{"formula": "akimotoite (MgSiO₃)", "xc": "r2SCAN", "high-frequency relative permittivity": 3.00, "frequency of the softest optical mode at the Brillouin-zone center [1/cm]": 292, "top of the phonon spectrum at Γ with the LO–TO correction applied [1/cm]": 950, "lowest IR-active phonon frequency [1/cm]": 336, "birefringence in the static limit": 0.02, "lab value": "MgSiO3 (Pbca): electronic permittivity 2.69 (along b, 60 K, polarised infrared reflectance)"}
{"formula": "wolframite-type ZnMoO₄", "xc": "r2SCAN", "high-frequency relative permittivity": 5.46, "frequency of the softest optical mode at the Brillouin-zone center [1/cm]": 91, "top of the phonon spectrum at Γ with the LO–TO correction applied [1/cm]": 899, "lowest IR-active phonon frequency [1/cm]": 130, "birefringence in the static limit": 1.29}